Simulation summary

| Compound | Space group | Case | observed | Theory | Volume [Å³ per atom] |
|---|---|---|---|---|---|
| orthorhombic silica | Pccn | under biaxial strain of +0.8% in the (100) plane | unstrained SiO2 (P3221): volume 12.56 Å³/atom (diffraction) | Tersoff (force field) | 15 |
| MgSnO2 | P4mm | - | - | PBEsol+D3(BJ) | 16 |
| W2Re | Fmmm | +1% biaxial strain in the (001) plane | - | SevenNet-l3i5 (machine-learned potential) | 16 |
| monoclinic ordered In0.8Al0.2N | C2/m | under biaxial strain of +2% in the (001) plane | - | MACE-MPA-0+D3(BJ) (machine-learned potential) | 12 |
| Mg2HfZrO6 | P4/mmm | - | - | DFT (PBE) | 14 |
| rhombohedral ordered RuGe0.25Si0.75 | R3 | under biaxial strain of +0.5% in the (0001) plane | - | DFT (PBEsol) | 13 |
| tetragonal ordered Mg2Si0.5Ge0.5 | P4/mmm | - | - | revPBE | 22 |
| monoclinic Ge8Si7C | Cm | - | - | MACE-MPA-0 (machine-learned potential) | 20 |
| orthorhombic Cd2SbNbAs4 | Pmm2 | - | - | PET-OMAD-S+D3(BJ) (machine-learned potential) | 26 |
| FeS | P4/nmm | +0.8% biaxial strain in the (001) plane | unstrained FeS (P4/nmm): volume 17.03 Å³/atom (298 K, diffraction) | PBE+D3(BJ) | 16 |
| monoclinic HfTiSn2S8 | C2/m | - | - | DFT (PBE) | 23 |
| tetragonal TaWC2 | P4/mmm | - | - | optB86b-vdW | 11 |
| monoclinic ZrGeSi2O8 | P2/m | - | - | PET-OMat-S (machine-learned potential) | 10 |
| trigonal strontium magnesium niobate | P-3m1 | - | - | DFT (PBE) | 13 |
| Fe4Co | Fmmm | +2% uniaxial strain along [010] | - | DFT (PBE) | 12 |
| trigonal Ti4Al2CN | P-3m1 | - | - | DFT (PBEsol) | 13 |
| trigonal FePtNi | P3m1 | under biaxial strain of -0.8% in the (11-20) plane | - | DFT (PBEsol) | 12 |
| rhombohedral Fe3NiSb12 | R-3 | - | - | DFT (PBE) | 24 |
| cubic Laves phase ScIr2 | - | under biaxial strain of +1.6% in the (110) plane | unstrained ScIr2 (Fd-3m): volume 16.53 Å³/atom (diffraction) | DFT (PBE) | 17 |
| fergusonite YNbO4 | C2/c | -1.6% uniaxial strain along [100] | unstrained YNbO4 (C2/c): volume 12.22 Å³/atom (diffraction) | DFT (PBEsol) | 12 |
| tetragonal CdFeTe2 | P-4m2 | - | - | DFT (PBE) | 31 |
| monoclinic RbNaH2O2 | Pm | under biaxial strain of +2% in the (001) plane | - | SevenNet-0 (machine-learned potential) | 18 |
| CrMn3O8 | C2/m | - | - | MACE-MPA-0 (machine-learned potential) | 10 |
| monoclinic ordered SnS1.25Se0.75 | Cm | under biaxial strain of -1% in the (001) plane | - | PET-MAD-S 1.6 (machine-learned potential) | 24 |
| trigonal lanthanum scandate | P3m1 | - | LaScO3 (Pnma): volume 13.31 Å³/atom (diffraction) | DFT (PBE) | 14 |
| rhombohedral Al2NP | R-3m | uniaxial strain ε = +0.75% along [1-100] | - | DFT (PBEsol) | 12 |
| cubic iron | Fm-3m | - | volume 11.58 Å³/atom (diffraction) | PET-OMat-S (machine-learned potential) | 10 |
| α-cesium lead chloride | - | - | volume 35.22 Å³/atom (diffraction) | r2SCAN+D3(BJ) | 36 |
| trigonal ScSbTe3 | P3m1 | - | - | r2SCAN+D3(BJ) | 35 |
| trigonal W2Mo2S3Se5 | P3m1 | under biaxial strain of -0.75% in the (0001) plane | - | PBE+D3(BJ) | 19 |
| tetragonal LaRuSi3 | I4mm | - | - | DFT (PBE) | 18 |
| trigonal VPtSSe3 | P3m1 | - | - | PBE+D3(BJ) | 19 |